Calculated properties

- trigonal Ta5MoC3N3 [P3m1], ε_[11-20] = +1%, uniaxial: PET-OMat-S (machine-learned potential) volume per atom 10.9 Å³/atom
- cubic GeTe [Fm-3m]: GGA-PBEsol volume per atom 25.8 Å³/atom; vs experiment: volume = 26.81 Å³/atom (diffraction)
- orthorhombic WMoIrAg [Pmm2], ε_[100] = +1.6%, uniaxial: PET-OMat-S (machine-learned potential) volume per atom 15.7 Å³/atom
- hexagonal CoAg [P-6m2], -3% isotropic strain within the (11-20) plane: MACE-MPA-0 (machine-learned potential) volume per atom 14.3 Å³/atom